{"formula": "SrCaPb2Te4", "sg": "#10", "case": "Sn dopant on a Pb site (SnPb) (site 1 of 2), 1 in 8", "xc": "DFT-HSE06", "unit-cell edge length a [Å]": 7.997, "lattice parameter b [Å]": 4.616, "c-axis lattice parameter [Å]": 8.032, "average nearest-neighbor distance at the 6-coordinate dopant site [Å]": 3.266, "per-atom volume change ΔV/V0 [%]": -0.330}
{"formula": "SnGeSi14", "sg": "#8", "xc": "DFT-r2SCAN", "unit-cell edge length a [Å]": 6.764, "lattice parameter b [Å]": 3.906, "c-axis lattice parameter [Å]": 25.66}
{"formula": "In8N5P3", "sg": "#6", "case": "Ga dopant on an In site (GaIn) (site 5 of 8), 1 in 16", "xc": "DFT-r2SCAN", "unit-cell edge length a [Å]": 6.460, "lattice parameter b [Å]": 3.737, "c-axis lattice parameter [Å]": 12.37, "average nearest-neighbor distance at the 3-coordinate dopant site [Å]": 2.091, "per-atom volume change ΔV/V0 [%]": -1.589}
{"formula": "rock-salt cadmium oxide", "case": "Er dopant on a Cd site (ErCd), 1 in 16", "xc": "DFT-PBEsol", "unit-cell edge length a [Å]": 4.708, "average nearest-neighbor distance at the 6-coordinate dopant site [Å]": 2.303, "per-atom volume change ΔV/V0 [%]": 1.115}
{"formula": "VMnRuZn", "sg": "#216", "case": "Al dopant on a Zn site (Al_{Zn}), 1 in 8", "xc": "DFT-r2SCAN", "remark": "doubtful", "unit-cell edge length a [Å]": 5.975, "average nearest-neighbor distance at the 8-coordinate dopant site [Å]": 2.576, "per-atom volume change ΔV/V0 [%]": -0.067}
{"formula": "chalcopyrite copper indium telluride", "case": "Cd dopant on an In site (CdIn), 1 in 8", "xc": "DFT-r2SCAN", "remark": "doubtful: the k-mesh, or the interpolation on it, may be too coarse", "unit-cell edge length a [Å]": 6.250, "c-axis lattice parameter [Å]": 12.39}
{"formula": "Mn3WO6", "sg": "#148", "xc": "DFT-r2SCAN", "remark": "not the ground state", "unit-cell edge length a [Å]": 8.850, "c-axis lattice parameter [Å]": 10.42, "measured": "a = 8.893, c = 10.478 Å (diffraction)"}
{"formula": "In8PAs7", "sg": "#8", "case": "Pb dopant on an In site (PbIn) (site 5 of 8), 1 in 16", "xc": "DFT-r2SCAN", "unit-cell edge length a [Å]": 29.27, "lattice parameter b [Å]": 4.318, "c-axis lattice parameter [Å]": 7.458, "average nearest-neighbor distance at the 4-coordinate dopant site [Å]": 2.782, "per-atom volume change ΔV/V0 [%]": 1.342}
{"formula": "alpha-PbO2-type germanium dioxide", "case": "Co dopant on a Ge site (CoGe), 1 in 8", "xc": "DFT-r2SCAN", "unit-cell edge length a [Å]": 4.322, "lattice parameter b [Å]": 5.354, "c-axis lattice parameter [Å]": 4.783, "average nearest-neighbor distance at the 6-coordinate dopant site [Å]": 1.938, "per-atom volume change ΔV/V0 [%]": 1.066}
{"formula": "SnGe3O8", "sg": "C2", "case": "Al substituting for Ge (site 2 of 2), 1 in 6", "xc": "DFT-HSE06", "unit-cell edge length a [Å]": 7.294, "lattice parameter b [Å]": 7.567, "c-axis lattice parameter [Å]": 7.460, "average nearest-neighbor distance at the 4-coordinate dopant site [Å]": 1.743, "per-atom volume change ΔV/V0 [%]": 3.358}
{"formula": "Ca6NiSb2", "sg": "#189", "xc": "DFT-r2SCAN", "unit-cell edge length a [Å]": 8.300, "c-axis lattice parameter [Å]": 4.468}
{"formula": "Sc2PdCu2", "sg": "P4/mbm", "xc": "DFT-r2SCAN", "unit-cell edge length a [Å]": 6.896, "c-axis lattice parameter [Å]": 3.478, "density [g/cm³]": 6.494, "average nearest-neighbor distance ⟨dNN⟩ [Å]": 2.548, "smallest interatomic separation [Å]": 2.395}
{"formula": "MnGaAl", "sg": "#38", "xc": "DFT-r2SCAN", "unit-cell edge length a [Å]": 4.305, "lattice parameter b [Å]": 5.259, "c-axis lattice parameter [Å]": 8.606}
{"formula": "ZrTiN2", "sg": "#99", "case": "C dopant on a N site (CN) (site 1 of 8), 6.25% C", "xc": "DFT-r2SCAN", "unit-cell edge length a [Å]": 3.148, "c-axis lattice parameter [Å]": 17.73, "average nearest-neighbor distance at the 6-coordinate dopant site [Å]": 2.243, "per-atom volume change ΔV/V0 [%]": 0.494}
{"formula": "Pd4Ag3", "sg": "#139", "xc": "DFT-r2SCAN", "unit-cell edge length a [Å]": 2.801, "c-axis lattice parameter [Å]": 28.27, "density [g/cm³]": 11.22, "average nearest-neighbor distance ⟨dNN⟩ [Å]": 2.785, "smallest interatomic separation [Å]": 2.773}
{"formula": "Pt4S3Te5", "sg": "#156", "case": "Se dopant on a Te site (SeTe) (site 2 of 5), 1 in 20", "xc": "r2SCAN+D3(BJ)", "unit-cell edge length a [Å]": 3.868, "c-axis lattice parameter [Å]": 20.44, "average nearest-neighbor distance at the 3-coordinate dopant site [Å]": 2.516, "per-atom volume change ΔV/V0 [%]": -0.752}